PtI₃Cl (P1̄) was studied in r2SCAN+rVV10, where its volume per atom equals 32.5 Å³/atom.
As measured, KNH2 (P21/m) has a volume of 13.86 Å³/atom (diffraction). Within r2SCAN+rVV10, KNH2 (P21/m) is found to have a volume per atom of 12.7 Å³/atom.
As measured, CoLiO2 (R-3m) has a shear modulus of 80 GPa (pulse-echo ultrasound) and a Young's modulus of 198 GPa (pulse-echo ultrasound). O2-CoLiO₂ was studied in r2SCAN+rVV10, where its shear modulus μ equals 89 GPa and its elastic modulus (E) equals 226 GPa.
double perovskite TaLa₂NaO₆ was studied in r2SCAN+rVV10, where its volumetric mass density equals 7.01 g/cm³, its energy relative to competing phases equals -8 meV/atom and its cohesive energy E_c equals 6.90 eV atom⁻¹.
Within r2SCAN+rVV10, the copper aluminum chromium telluride CuAlCr₂Te₄ (I4̄) is found to have a maximum magnetic moment on an individual atom of 3.73 Bohr magnetons, a magnetization of 0.41 T, a Fermi-level spin polarization magnitude of 100 % and an energetic preference for ferromagnetism over the lowest-lying alternative ordering of 55.9 meV per magnetic atom.
Within a learned potential, harmonic, on a structure that the potential relaxed and DFT didn't, the strontium cobalt hydride SrCo₂H₆ (P3̄1m) is found to have a lowest zone-center optical phonon frequency (MLIP, imaginary shown as negative) of 133 cm-1, a highest Γ-point phonon frequency without LO-TO splitting (machine-learning potential) of 1418 cm-1, a lowest phonon frequency at cell-doubling wavevectors from a machine-learning potential (negative if imaginary) of 87 cm-1, a wavenumber of the largest imaginary mode from a machine-learned force field (written as negative, 0 if absent) of 0 cm-1, a MLIP maximum phonon frequency of 1431 cm-1 and an average vibrational frequency calculated with a machine-learned force field of 792 cm-1.
Within r2SCAN meta-GGA, HfSn (P213) is found to have a heat of formation of -0.29 eV atom⁻¹.
Sm2VRh3Si4 (C222) was studied in r2SCAN meta-GGA (remark: 4f moments left out), where its maximum magnetic moment on an individual atom equals 1.72 Bohr magnetons, its magnetization equals 0.00 T, its Fermi-level spin polarization magnitude equals 0.0 % and its energetic preference for ferromagnetism over the lowest-lying alternative ordering equals -15 meV per magnetic atom.
Within DFT (PBE), K2Ag2GeS4 (Fddd) is found to have a heat of formation of -0.69 eV atom⁻¹.
intermetallic GdMgAu₂ (P4/mmm) was studied in DFT (PBE), where its maximum magnetic moment on an individual atom equals 6.98 Bohr magnetons, its magnetization equals 0.00 T, its Fermi-level spin polarization magnitude equals 0.0 % and its energetic preference for ferromagnetism over the lowest-lying alternative ordering equals -0.3 meV per magnetic atom.
the chromium niobium fluoride CrNbF₆ (P4/mmm) was studied in r2SCAN+U, where its net magnetization equals 0.20 Bohr magnetons per atom.
In the lab, Tl4SnTe3 (tetragonal, I4/mcm) shows a density of 8.6 g/cm³ (directly measured). Within r2SCAN+rVV10, Tl4SnTe3 (R-3m) is found to have a volumetric mass density of 8.10 g/cm³, an energy relative to competing phases of 28 meV/atom and a cohesive energy E_c of 2.85 eV atom⁻¹.